{"formula": "TaTl₂KO₄", "sg": "Cm", "xc": "SevenNet-l3i5 (machine-learned potential)", "frequency of the lowest Γ-point optical mode (negative values denote imaginary frequencies) [1/cm]": 28.32}
{"formula": "InCu₂Ta", "sg": "Fm3̄m", "case": "(110) biaxial strain, ε = +1%", "xc": "DFT-PBEsol", "remark": "without LO-TO splitting", "ω_max(Γ) [1/cm]": 186}
{"formula": "orthorhombic copper germanate", "case": "under uniaxial strain of -1.5% in the [010] direction", "lab value": "unstrained CuGeO3 (Pmma): optical gap 3.5 eV (roughly, at an unstated temperature, from the absorption edge)", "xc": "DFT (LDA)", "remark": "not the ground state", "calculated band gap [eV]": 0.0}
{"formula": "ZnCu₄Hf", "sg": "F4̄3m", "xc": "HISS+SOC", "average DOS within approximately ±0.2 eV of the Fermi level [states/eV per atom]": 0.101, "VRH shear modulus G [GPa]": 72.33, "Hill-averaged Young's modulus [GPa]": 184.5, "C11 [GPa]": 214.6, "C12 [GPa]": 98.32, "C44 [GPa]": 83.72}
{"formula": "CaYB4", "sg": "P6/mmm", "xc": "PET-OMat-S (machine-learned potential)", "volume [A^3/atom]": 12}
{"formula": "Mg3In2", "sg": "P-3m1", "xc": "hybrid DFT (HSE06)", "remark": "doubtful", "average DOS within approximately ±0.2 eV of the Fermi level [states/eV per atom]": 0.347}
{"formula": "CuMoTiHf", "sg": "P4mm", "xc": "DFT-PBEsol", "average DOS within approximately ±0.2 eV of the Fermi level [states/eV per atom]": 0.891, "average Fermi velocity [10⁵ m/s]": 3.541, "VRH shear modulus G [GPa]": 52.09, "Hill-averaged Young's modulus [GPa]": 140.3, "C11 [GPa]": 237.5, "C12 [GPa]": 131.6}
{"formula": "CaMgO₂", "sg": "R3̄m", "case": "(0001) biaxial strain, ε = -0.8%", "xc": "DFT-PBEsol", "remark": "without LO-TO splitting", "ω_max(Γ) [1/cm]": 518}